DFT results

| crystal | symmetry | case | measured | functional | remark | result |
|---|---|---|---|---|---|---|
| PtTe2 | P-3m1 | - | formation enthalpy = -14 kcal/mol (298 K) | r2SCAN+D3(BJ) | - | heat of formation -0.44 eV per atom |
| VNi$_2$AgS$_4$ | P$\bar{4}$2m, No. 111 | - | - | WC | - | total magnetic moment per atom 0.21 μ_B/atom |
| Hg$_2$Cd$_2$SSe$_3$ | P3m1, No. 156 | - | - | DFT (r2SCAN) | - | heat of formation -0.52 eV per atom |
| Ga$_2$Zn$_3$Ni$_3$ | Pmmm, No. 47 | - | - | hybrid DFT (HSE06) | - | theoretical band gap 0.00 eV |
| RuPN | P21/c | - | - | N12 | doubtful: it includes the strain energy of another functional's geometry | heat of formation -0.04 eV per atom |
| MgK$_2$Cl$_2$I$_2$ | I4/mmm, No. 139 | P = 2 GPa | - | hybrid DFT (HSE06) | - | threshold energy for strong absorption (10 per micrometer) 6.187 eV; 589 nm reflectivity 8.332 %; refractive index n (λ = 589 nm) 1.812; extinction coefficient κ (λ = 589 nm) 0.000; refractive index n (λ = 193 nm) 2.397; extinction coefficient κ (λ = 193 nm) 0.192 |
| Lu2TeS | P63/mmc | - | - | DFT (LDA) | - | heat of formation -1.71 eV per atom |
| Ni$_2$YMg | P6$_3$/mmc, No. 194 | - | - | DFT (r2SCAN) | - | N(E) within ~0.2 eV of E$_F$ 0.539 states/eV per atom |
| RhNi$_5$MnTa | Pmmm, No. 47 | +1.6% strain applied along the [010] axis | - | DFT (LDA) | - | total magnetic moment per atom 0.51 μ_B/atom |
| GaNb$_3$C$_2$ | P6$_3$/mmc, No. 194 | lattice parameters set to W$_3$GaC$_2$ values | - | DFT (r2SCAN) | - | mean nearest-neighbour (NN) spacing 2.249 angstrom; mean distance between the Nb site and its first-shell neighbors 2.169 angstrom |
| Tl$_4$CuAg$_3$Te$_8$ | P$\bar{4}$, No. 81 | - | - | PET-OMat-S+D3(BJ) (machine-learned potential) | - | heat of formation -0.04 eV per atom |
| elemental selenium | Cmme, No. 67 | P = 1.5 GPa | - | rVV10 | - | N(E) within ~0.4 eV of E$_F$ 0.215 states/eV per atom |
| CuIrNb$_2$Ti$_2$ | P4/mmm, No. 123 | lattice parameters set to Zr$_2$Ti$_2$IrCu values | - | AM05 | - | N(E) within ~0.2 eV of E$_F$ 1.161 states/eV per atom |
| alpha-B | R-3m | -1.6% uniaxial strain along [11-20] | - | MACE-MPA-0 (machine-learned potential) | - | strain energy 1.549 meV atom⁻¹; tension-positive uniaxial stress -4.398 GPa |
| Al$_5$CoMn$_4$ | P4/mmm, No. 123 | +0.5% isotropic strain within the (001) plane | - | PBEsol+DMFT | - | max. long-lived d moment (PM state) 2.556 Bohr magnetons; maximum short-time (τ = 0) d-shell moment 2.962 Bohr magnetons |
| Pd$_2$Ru$_3$Sc$_6$ | Immm, No. 71 | - | - | r2SCAN+SOC | - | V/N 18.0 Å³/atom |
| orthorhombic tridymite (SiO2) | C2221 | +1% uniaxial strain along [100] | unstrained SiO2 (C2221): volume = 15.08 Å³/atom (diffraction) | MS-B86bl | - | V/N 16.2 Å³/atom |
| LaCuS3 | R-3c | - | - | AM05 | - | V/N 19.2 Å³/atom |
| lanthanum monosilicate | C2/c, No. 15 | (001) plane strained biaxially by +3%, remaining dimensions unchanged | unstrained La2SiO5 (P21/c): refractive index = 1.875 (at 589 nm, greatest principal value) | DFT (r2SCAN) | - | frequency of the lowest Γ-point optical mode (negative values denote imaginary frequencies) 58.62 1/cm; one-third of the trace of the high-frequency dielectric tensor 3.289; long-wavelength refractive index n$_∞$ averaged over polarisation directions 1.813 |
| Nb$_2$S$_3$Te | - | atomically thin sheet, uniaxially strained by -0.8% along a shortest lattice vector | - | hybrid DFT (HSE06) | doubtful | electron work function 5.99 eV |
| Ti$_2$Pb$_3$O$_5$F$_4$ | I4/mmm, No. 139 | - | - | DFT-PBEsol | - | electron effective mass 0.61 mₑ |
| VTl$_2$SCl$_5$ | I4mm, No. 107 | lattice parameters set to Tl$_2$TaSCl$_5$ values | - | rMS-RPBEl | - | electron effective mass 4.32 mₑ |
| ZnMgHg$_2$Se$_4$ | Fmm2, No. 42 | - | - | TPSSh | doubtful: it includes the strain energy of another functional's geometry | total-energy difference E − E(ordered I$\bar{4}$) 2.377 meV atom⁻¹ |
| TaLaBa$_2$O$_6$ | P2$_1$/c, No. 14 | - | - | hybrid DFT (HSE06) | - | V/N 16.1 Å³/atom |